Compound	Symmetry	System	measured	Functional	Result
ordered Mg₀.₂₅Cd₀.₇₅O	#215	ε_[110] = -1.5%, uniaxial	-	HSE12	calculated minimum direct band gap 2.247 eV; energy relative to the unstrained structure 0.839 meV atom⁻¹; uniaxial stress (tension positive) -1.205 GPa
BaCdOPo	P63mc	+0.75% biaxial strain in the (10-10) plane	-	DFT (PBEsol)	calculated minimum direct band gap 0.660 eV
MgCd2HgTe4	I-42m	-	-	DFT-LDA	calculated minimum direct band gap 0.691 eV
In₂GeTe	#122	(001)-plane biaxial strain: +1.6%, cell clamped out of plane	-	hybrid DFT (HSE06)	calculated minimum direct band gap 0.257 eV
BaHfP₂O₈	#12	ε_[001] = +0.75%, uniaxial	-	hybrid DFT (HSE06)	calculated minimum direct band gap 6.892 eV
ordered BaSe₀.₅Te₀.₅	#160	-	-	r2SCAN0	calculated minimum direct band gap 3.906 eV; total-energy difference E − E_R3̄m 91.81 meV atom⁻¹
NaIF₂	#194	-	-	hybrid DFT (HSE06)	calculated minimum direct band gap 1.857 eV
ordered Mg₀.₇₅Zn₀.₂₅O	#215	-	-	MS2	calculated minimum direct band gap 2.926 eV
Gd2S3-type Sc2O3	Pnma	-	Sc2O3 (Ia-3): band gap = 6.3 eV	hybrid DFT (HSE06)	calculated minimum direct band gap 3.985 eV
SrAl2O4	C2	-	SrAl2O4 (P21): optical gap = 6.5 eV (onset of fundamental absorption in VUV spectra)	DD-RSH-CAM	calculated minimum direct band gap 8.433 eV
In₂BiSbS₂	#8	-	-	HSE06+D3(BJ)	calculated minimum direct band gap 1.249 eV; orientationally averaged effective hole mass (harmonic average) 0.355 m_0; VRH shear modulus G 10.80 GPa; E_Hill 27.51 GPa; Poisson's ratio νH in the Hill approximation 0.274
Al2Se5	I4/m	+2% uniaxial strain along [100], other dimensions held	-	SOGGA11-X	calculated minimum direct band gap 4.024 eV
ordered Al₀.₆Ga₀.₄P₀.₂As₀.₈	#44	under 1 GPa pressure	-	hybrid DFT (HSE06)	calculated minimum direct band gap 2.086 eV
KSeO₂F	#11	-	-	RS-DDH	calculated minimum direct band gap 6.668 eV
RbLaTl₂Br₆	#146	-	-	DFT (r2SCAN)	calculated minimum direct band gap 3.872 eV
marshite (CuI)	-	-	band gap = 2.95 eV (298 K)	QSGW	calculated minimum direct band gap 3.475 eV
ordered In₀.₂Al₀.₈P₀.₈As₀.₂	#160	-	-	hybrid DFT (HSE06)	calculated minimum direct band gap 2.814 eV
Rb2RuO2Cl4	I4/mmm	on the lattice of Cs2RuO2Cl4	-	DD-RSH-CAM	calculated minimum direct band gap 5.481 eV
BSi2P	I-42d	-	-	DFT-LDA	calculated minimum direct band gap 0.234 eV
YLuAl2O6	R-3	-	-	DFT (r2SCAN)	calculated minimum direct band gap 5.164 eV
AlB₂N₃	#36	under 4 GPa pressure	-	MN12-SX	calculated minimum direct band gap 6.300 eV
ScSnIO₆	#149	(0001) in-plane biaxial strain of +2.4%	-	HISS	calculated minimum direct band gap 2.619 eV
BaAl2O4	P6322	+5.4% shear strain between [1-100] and [0001]	BaAl2O4 (P63): optical gap = 6.5 eV (roughly, at 10 K, by ultraviolet excitation spectroscopy, on a powder)	DFT (r2SCAN)	calculated minimum direct band gap 4.825 eV
CdAlAsSe	#160	(0001) in-plane biaxial strain of -3%	-	B3PW91	calculated minimum direct band gap 2.210 eV
MgWO₄	#15	-	MgWO4 (wolframite, P2/c): band gap = 4.06 eV (direct, optical absorption)	HSE12	calculated minimum direct band gap 5.811 eV
ordered YSc₀.₅In₀.₅N₂	#99	(001) in-plane biaxial strain of -2%	-	TASK	calculated minimum direct band gap 1.297 eV
CuHg₂AlS₄	#82	-	-	evGW@r2SCAN	calculated minimum direct band gap 0.742 eV
CdAl₄As₄S	#160	-	-	r2SCAN0	calculated minimum direct band gap 3.343 eV
BeTe	P42/mnm	+2% uniaxial strain along [110]	unstrained BeTe (F-43m): smallest direct gap = 4.1 eV (298 K)	hybrid DFT (HSE06)	calculated minimum direct band gap 2.929 eV
CdHfO₃	#148	-	-	AK13	calculated minimum direct band gap 4.497 eV
BaSrBiI	#160	-	-	DFT-LDA	calculated minimum direct band gap 0.893 eV
Li2SrGeS4	I-42m	-	band gap = 3.75 eV (tetragonal)	DFT (r2SCAN)	calculated minimum direct band gap 2.564 eV